## NbPtS4 (space group P2/m), at 6 GPa
PBE results
density of states within about 0.2 eV of the Fermi level: 0.632 states/eV per atom

## monoclinic Cd3ZnS3Se (space group Pm, #6)
LDA results
mean electron effective mass: 0.12 m_e

## tetragonal Pb3ZrTi2O9 (space group P4/mmm, #123)
rSCAN results
volume: 12.9 Å³/atom

## hexagonal BN (space group P-6m2, #187), +2% biaxial strain in (0001), no Poisson relaxation
r2SCAN+rVV10 results
remark: doubtful: the k-points may have missed a band edge, or a crossing of bands
mean electron effective mass: 0.76 m_e

## rhombohedral Cd5ZnS6 (space group R3, #146), (0001) biaxial strain, ε = -3%
PBE0@PBE results
calculated smallest direct gap: 2.886 eV

## MgCdSn2O6 (space group R3), +4.5% uniaxial strain along [0001]
r2SCAN results
mean electron effective mass: 0.25 m_e

## CuAl2-type FeSn2, non-spin-polarized
rSCAN results
remark: doubtful: it includes the strain energy of another functional's geometry
energy relative to the ferromagnetic start: 602.1 meV per Fe atom

## hexagonal La5Sb3 (space group P63/mcm, #193), using the La5Pb3 cell parameters
r2SCAN results
lowest optical phonon at the zone centre (negative if imaginary): 37.90 cm⁻¹

## CaVAsO6 (space group Cm), -1% biaxial strain in the (001) plane
r2SCAN results
remark: doubtful
mean electron effective mass: 4.43 m_e

## rhombohedral MoS2
WC results
calculated smallest direct gap: 1.784 eV

## orthorhombic SiSn (space group Pmm2, #25)
PET-MAD-S 1.6 (machine-learned potential) results
volume: 27.2 Å³/atom

## Ga2SeS, ultrathin sheet
PBEsol results
remark: doubtful
electron affinity: 3.82 eV

## α-Ti2O3
PET-OMat-S (machine-learned potential) results
energy relative to the Pnma structure: -7.83 meV/atom

## rhombohedral LiSbO3 (space group R-3, #148), (11-20) biaxial strain, ε = -1.5%
PBE results
volume: 11.6 Å³/atom
expt.: unstrained LiSbO3 (Pnna): volume 10.78 Å³/atom (diffraction)

## tetradymite-type Sb2SeTe2 (space group R-3m), -0.8% biaxial strain in the (0001) plane
HSEsol results
remark: doubtful: the step to a band edge, which was taken from another method's bands, may not hold here
calculated band gap: 0.00 eV
expt.: unstrained Sb2SeTe2 (R-3m): band gap 0.34 eV (296 K, optical transmission)

## monoclinic In3AlSb4 (space group Cm, #8)
PET-OMAD-S (machine-learned potential) results
volume: 33.1 Å³/atom

## monoclinic BaSbCl (space group Cc, #9), +1% axial strain in the [010] direction
PBE results
longest distance from Ba to its first shell of neighbours: 3.815 Å
mean transverse strain: -0.316 %

## alpha-NaS (space group P-62m), at 0.5 GPa
LDA results
volume: 20.8 Å³/atom
expt.: NaS (R-3m) at ambient pressure: volume 26.23 Å³/atom (diffraction)

## ZrFe2C (space group Fm-3m), on the lattice of TiFe2C
PBE results
remark: doubtful
density of states within about 0.2 eV of the Fermi level: 0.071 states/eV per atom

## trigonal In3Al3N4As2 (space group P3m1, #156), (0001) biaxial strain, ε = +0.75%
PBEsol results
volume: 16.9 Å³/atom

## tetragonal Sr2PbNbO6 (space group I4/m, #87)
LAK results
remark: doubtful: it includes the strain energy of another functional's geometry
energy relative to the P4/mmm structure: -115.7 meV/atom

## tetragonal SnCuO2 (space group P4mm, #99)
LDA results
lowest optical phonon at the zone centre (negative if imaginary): 152.1 cm⁻¹

## rhombohedral La2Zn17 (space group R-3m, #166)
r2SCAN results
lattice constant a: 9.024 Å
lattice constant c: 13.16 Å
density: 7.459 g/cm³
mean distance to the nearest neighbour: 2.638 Å
expt.: a = 9.132, c = 13.334 Å (diffraction)

## chalcopyrite ZnGeAs2, +1% axial strain in the [001] direction
PET-OMat-S (machine-learned potential) results
remark: without LO-TO splitting
highest zone-center phonon frequency: 256 cm-1
expt.: unstrained ZnGeAs2 (I-42d): highest zone-centre phonon 276 cm⁻¹ (room-temperature micro-Raman)

## trigonal SnSi5C6 (space group P3m1, #156), -4.5% strain along the [0001] axis, no transverse cell relaxation
HSEsol results
calculated band gap: 1.48 eV

## InSbSTe2, sheet
HSEsol results
remark: doubtful
electron affinity: 5.25 eV

## zincblende ZnS, -1% axial strain in the [110] direction
WC results
energy relative to the unstrained cell: 0.471 meV/atom
uniaxial stress, positive in tension: -0.853 GPa

## rhombohedral Sn3PO4F3 (space group R3, #146), +0.8% axial strain in the [1-100] direction
PBE results
lattice constant c: 4.718 Å
density: 4.052 g/cm³
mean distance to the nearest neighbour: 1.865 Å
shortest distance from F to its first shell of neighbours: 2.120 Å
longest distance from F to its first shell of neighbours: 2.333 Å
mean transverse strain: -0.127 %
expt.: unstrained Sn3PO4F3 (R3): a = 11.854, c = 4.627 Å (single crystal, 295 K, single-crystal X-ray diffraction)

## orthorhombic HfWSi (space group Ima2, #46)
PBEsol results
density of states within about 0.2 eV of the Fermi level: 0.502 states/eV per atom
Drude plasma energy (mean over directions): 2.703 eV
resistivity times mean free path, ρλ (mean over directions): 24.03 10⁻¹⁶ Ω m²

## CdSbS2Br (space group C2/m), +1.5% uniaxial strain along [100]
PBEsol results
remark: without LO-TO splitting
highest zone-center phonon frequency: 310 cm-1

## monoclinic Mg2Hg2SeTe3 (space group Cm, #8)
PET-OMAD-S (machine-learned potential) results
formation energy: -0.53 eV/atom

## Sc3NbN4 (space group Pm-3m)
PET-OMAD-S (machine-learned potential) results
volume: 10.8 Å³/atom